Computed values

Experiment gives V5Ge3 (I4/mcm) a formation enthalpy of -331.8 kJ/mol (tetragonal, 298 K). Experiment gives V5Ge3 (P63/mcm) a volume of 14.23 Å³/atom (diffraction). DFT-LDA predicts that tetragonal V5Ge3 (I4/mcm) (compare: elements) has a volume in LDA of 13.02 Å³ per atom, a formation energy in LDA of -0.436 eV per atom and a largest moment on an atom in LDA of 0.00 μB. DFT-LDA predicts that rhombohedral ordered Hf0.5Ti0.5C (R-3m) (compare: mixture) has a volume in LDA of 10.83 Å³ per atom and a formation energy in LDA of -0.929 eV per atom. DFT-LDA predicts that tetragonal CuCoZr4 (P4/mcc) (compare: mixture) has a volume in LDA of 17.47 Å³ per atom, a formation energy in LDA of -0.231 eV per atom and a largest moment on an atom in LDA of 0.00 μB. DFT-LDA gives tetragonal Sn2MgLa (I-42m) (compare: mixture) a volume in LDA of 25.76 Å³ per atom and a formation energy in LDA of -0.620 eV per atom.